Calculated properties

## TlMnAs3S6 in P31c, (10-10) surface, ending in half a plane of S over S, As, Tl, As, S, 2 S, As, S, 2 Mn, S, As, 2 S, S, As, Tl, As, S, 2 S and S, from the bulk band edges
DFT-r2SCAN results
ionization energy: 5.4 eV

## Rb2ZrMo3O12 in C2/c, (110) surface, ending in O (out of RbMoO) over 2 O, RbMo (out of RbMoO) and RbO, from the bulk band edges
DFT-HSE06 results
ionization energy: 8.8 eV

## Al1 F4 Rb1 in P4/mbm, tetragonal, (100) slab, F-terminated, with RbAlF2 beneath, from the bulk band edges
DFT-HSE06 results
ionization energy: 9.4 eV

## La6WO12 in R-3, (21-34) surface, ending in 2 O over La6WO8, from the bulk band edges
DFT-r2SCAN results
ionization energy: 5.1 eV

## Ag2 Ge1 Te3 in Cc, monoclinic, (11-1) slab, Ag-terminated, with Ag and Te beneath, from the bulk band edges
r2SCAN+rVV10 results
ionization energy: 5.1 eV

## RbSm3F10 in Fm-3m, (110) surface, ending in F (out of 5 F) over 2 F, 2 Sm, 4 F (out of 5 F) and Rb2Sm2F6, from the bulk band edges
DFT-r2SCAN results
remark: 4f levels left out
ionization energy: 7.9 eV

## Ag1 As2 Cu1 Sr2 in P-6m2, hexagonal, (0001) slab, terminated by a half layer of Sr, with AgAs beneath, from the bulk band edges
DFT-HSE06 results
remark: The ionisation energy lies outside the usual range, so it may be wrong
ionization energy: 1.4 eV

## O15 S2 Sb6 in Ccc2, orthorhombic, (010) slab, O-terminated, with Sb beneath, from the bulk band edges
DFT-HSE06 results
ionization energy: 7.3 eV

## Cs2CoO3 in Cmce, (010) surface, ending in Cs over O, from the bulk band edges
r2SCAN+U results
ionization energy: 3.4 eV

## Ba1 F4 Mn1 in Cmc21, orthorhombic, (100) slab, Ba1 F4 Mn1-terminated, with Ba1 F4 Mn1 beneath, from the bulk band edges
r2SCAN+U results
ionization energy: 4.8 eV

## C6H8ClCuN2 in C2/c, monoclinic, (100) slab, H2Cl-terminated, with 2 C beneath, from the bulk band edges
DFT-HSE06 results
ionization energy: 6.2 eV

## monoclinic Dy2O3, (010) slab, Dy2O3-terminated, with Dy2O3 beneath, from the bulk band edges
DFT-HSE06 results
remark: 4f levels left out
ionization energy: 5.6 eV

## Ba5 Sb3 in P63/mcm, hexagonal, (0001) slab, terminated by a half layer of Ba, with Ba3Sb3 beneath, from the bulk band edges
DFT-HSE06 results
ionization energy: 2.0 eV

## PbCl2-type BaBrCl, (101) slab, Br-terminated, with Ba beneath, from the bulk band edges
r2SCAN+rVV10 results
ionization energy: 7.7 eV

## tungstenite (WS2) in P63/mmc, hexagonal, (0001) slab, S-terminated, with W beneath, from the bulk band edges
DFT-HSE06 results
ionization energy: 5.5 eV
experiment: WS2 (R3m): ionisation energy = 5.74 eV (film, 1 layer)

## Ca1 O4 Si1 Sr1 in P21/m, monoclinic, (010) slab, O-terminated, with SrCaSiO2 beneath, from the bulk band edges
DFT-r2SCAN results
ionization energy: 7.0 eV

## Cu1 Rh1 S4 Sn1 in Imma, orthorhombic, (110) slab, terminated by a half layer of Cu, with S beneath, from the bulk band edges
DFT-HSE06 results
ionization energy: 6.0 eV

## Br6 Ca1 Rb4 in R-3c, rhombohedral, (01-12) slab, terminated by a half layer of Rb, with Br beneath, from the bulk band edges
DFT-HSE06 results
ionization energy: 5.7 eV

## Ga1 O8 V3 in Cm, monoclinic, (010) slab, Ga1 O8 V3-terminated, with Ga1 O8 V3 beneath, from the bulk band edges
DFT-HSE06 results
ionization energy: 6.5 eV

## Ag2 F5 Zn1 in Cc, monoclinic, (100) slab, terminated by a half layer of F, with Ag beneath, from the bulk band edges
DFT-HSE06 results
ionization energy: 7.9 eV

## SrNi(CN)4·5H2O in C2/m, monoclinic, (11-2) slab, SrN2H2-terminated, with C2N2H3O2 beneath, from the bulk band edges
DFT-HSE06 results
ionization energy: 7.5 eV

## Br3 Ca1 K1 in Pnma, orthorhombic, (010) slab, terminated by a half layer of KBr, with Br beneath, from the bulk band edges
r2SCAN+rVV10 results
ionization energy: 6.8 eV

## Ba2V2O7 in C2/m, (010) surface, ending in Ba over 2 O, from the bulk band edges
DFT-HSE06 results
ionization energy: 5.9 eV

## CuNbO3 in P21/c, (001) surface, ending in half a plane of Cu2O2 over 2 O, Nb, Nb, 2 O and Cu2O2, from the bulk band edges
DFT-r2SCAN results
ionization energy: 5.4 eV

## Ag1 Co1 F5 in C2/c, monoclinic, (001) slab, terminated by a half layer of F, with F and F beneath, from the bulk band edges
r2SCAN+U results
ionization energy: 8.6 eV

## α-MnMoO4 in C2/m, monoclinic, (010) slab, terminated by 2 O (out of 6 O), with Mn, a half layer of Mo, 4 O (out of 6 O) and Mn2Mo2O4 beneath, from the bulk band edges
DFT-HSE06 results
ionization energy: 6.5 eV

## Ag1 Al1 F6 Mg1 in P-31c, trigonal, (10-10) slab, terminated by Mg (out of MgAl), with 2 F, 2 F, Al (out of MgAl) and 2 F beneath, from the bulk band edges
DFT-HSE06 results
ionization energy: 6.2 eV

## CaCl2·6H2O in P321, (10-11) surface, ending in H over HO (out of HO2), H, H, O and H, from the bulk band edges
r2SCAN+rVV10 results
ionization energy: 6.9 eV

## O7 Si2 Sr2 Zn1 in P-421m, tetragonal, (100) slab, O-terminated, with Sr beneath, from the bulk band edges
DFT-r2SCAN results
ionization energy: 7.0 eV

## C7H8BNO2 in P212121, orthorhombic, (011) slab, terminated by H (out of CH2), with 2 H (out of CH3O), CH, CH, CHO (out of CH3O), 2 H, HO, C, C, CH (out of CH2) and CHB beneath, from the bulk band edges
DFT-HSE06 results
ionization energy: 6.5 eV

## rock-salt CsH in Fm-3m, (100) surface, ending in CsH over CsH, from the bulk band edges
DFT-HSE06 results
ionization energy: 3.8 eV

## Bi1 Ir1 Se1 in P213, cubic, (110) slab, Bi-terminated, with Bi1 Ir1 Se1 beneath, from the bulk band edges
DFT-r2SCAN results
ionization energy: 4.8 eV